Task: estimate the GFN1-xTB (tight binding) result for GaAl2P3 in Cmc2_1 (Cmc21 ordered phase, 56% dissimilar pairs).
Answer: energy relative to the Cm ordering -4.842 meV per atom

Q: What does PET-MAD-S 1.6 (machine-learned potential) give for indium in Pm-3m?
A: The mean atomic volume is 27.7 Å^3/atom.
Experiment gives In (I4/mmm) a volume of 26.14 Å³/atom (diffraction).